BeMnO2 (I-42d), at the lattice parameters of BeMgO2 by PBEsol+U+SOC -> magnetic moment per atom 1.25 μB/atom
orthorhombic CdTiO3 (Pnma), uniaxial strain ∥ [001]: +1.6% by r2SCAN -> optical transition energy (median) 5.478 eV, strain energy 2.116 meV per atom, σ (uniaxial, tension positive) 4.043 GPa
Co4CuAl5 (R-3m) by PBEsol -> volume per atom 11.6 Å^3/atom
WSn4S8Se2 (P3m1) by HSE06 (remark: doubtful: it includes the strain energy of another functional's geometry) -> formation energy from the elements -0.34 eV atom⁻¹
Zr2Ti4GeAs2 (Amm2) by r2SCAN -> volume per atom 17.7 Å^3/atom
LaLiGa (P63/mmc) by PET-OMAD-S (machine-learned potential) -> lowest q = 0 optical phonon frequency ν_opt (minus sign if imaginary) 43.89 1/cm
Pd3CuIn2 (P3m1) by HSE06 -> calculated band gap 0.00 eV
AgC4N3 (Ima2), biaxially strained by -0.8% in the (010) plane by r²SCAN+D3(BJ) -> volume per atom 14.9 Å^3/atom
SbNiO3 (Pnma) by r2SCAN (remark: not the ground state; doubtful: the cells may be in different spin or electronic states, so their differences needn't come from the stated change) -> formation energy from the elements -1.22 eV atom⁻¹
VWO5 (C2/c) by PBEsol+DMFT -> largest lasting magnetic moment of any d shell in the paramagnetic regime 0.293 μ_B, max. instantaneous d moment 1.526 μ_B, quasiparticle mass enhancement 1.190
langasite-type Ca3Al3Si2NbO14 by MACE-MPA-0 (machine-learned potential) (remark: without LO-TO splitting) -> highest Γ-point phonon frequency 946 1/cm
Sr2SnO4 (P21/c), uniaxial strain ∥ [010]: -0.8% by PBEsol -> volume per atom 16.2 Å^3/atom
Ir4PdNi (Amm2) by PBEsol -> DOS within ~0.2 eV of EF 1.423 states/eV per atom
Pb8S5SeTe2 (P2/m), uniaxial strain ∥ [001]: +1.5% by HSE06 -> volume per atom 29.0 Å^3/atom
RbBrF (I4/mmm) by r2SCAN -> volume per atom 26.7 Å^3/atom
Pb2CdS3 (I4/mmm) by r2SCAN -> calculated minimum direct band gap 1.294 eV
AgSmO2 (R-3m) by HSE06 -> calculated band gap 0.00 eV
Bi2Sn3As6 (R3m) by PBEsol -> DOS within ~0.4 eV of EF 0.282 states/eV per atom
BaGa2HfO6 (R-3) by r2SCAN -> elastic modulus C13 44.79 GPa, elastic modulus C33 171.1 GPa, elastic modulus C44 25.05 GPa, Poisson's ratio (Voigt–Reuss–Hill average) 0.310, aggregate compressional wave velocity VP 5.364 km/s, polycrystalline shear wave velocity 2.814 km/s
NaC (I41/acd) by r2SCAN -> a 6.712 Å, c 12.49 Å, volumetric mass density 1.652 g/cm^3, average nearest-neighbor distance 1.925 Å, closest interatomic contact involving sodium 2.595 Å [lab value: a = 6.756, c = 12.688 Å (tetragonal), density 1.575 g/cm³ (tetragonal)]
CuIn5 (P4/mmm), biaxially strained by -3% in the (100) plane by r2SCAN -> c 13.17 Å, volumetric mass density 7.772 g/cm^3, average nearest-neighbor distance 2.962 Å, shortest center-to-vertex distance in the In coordination polyhedron 2.819 Å, largest In–ligand distance in the first coordination shell 3.363 Å, strain along the (100) plane normal 4.049 %
Cs2NaTiCl6 (Fm-3m) by PET-OMat-S (machine-learned potential) -> volume per atom 29.4 Å^3/atom
Y3InS6 (Cmc21) by PET-MAD-S 1.6 (machine-learned potential) -> volume per atom 23.6 Å^3/atom
ZrPtSe2Te2 (P-3m1) by HSE12 -> calculated band gap 0.00 eV
VW2Si6 (Immm), at 4 GPa by LDA -> DOS within ~0.2 eV of EF 0.301 states/eV per atom
ScNiNS (P4/mmm) by r2SCAN -> a 3.196 Å, c 5.056 Å, volumetric mass density 4.813 g/cm^3, average nearest-neighbor distance 2.260 Å
C18H10Cl2O2S2 (P21/c) by DSH -> calculated minimum direct band gap 2.832 eV
c-Zr3N4 (I-43d) by PBEsol -> volume per atom 10.8 Å^3/atom [lab value: volume 10.94 Å³/atom (diffraction)]
BaSr2O3 (Immm), ordered variant in Immm by MACE-MPA-0 (machine-learned potential) -> volume per atom 19.0 Å^3/atom
MnZn2WO6 (P1), UUD spin structure by optPBE-vdW -> magnetic moment per atom 0.17 μB/atom
Sr2GaP2O8F2 (P21/c), +1.5% biaxial strain in the (001) plane, other dimensions held by PBEsol -> lowest q = 0 optical phonon frequency ν_opt (minus sign if imaginary) 56.61 1/cm
GaAl4N2P3 (I-4m2) by vdW-DF-cx -> volume per atom 16.1 Å^3/atom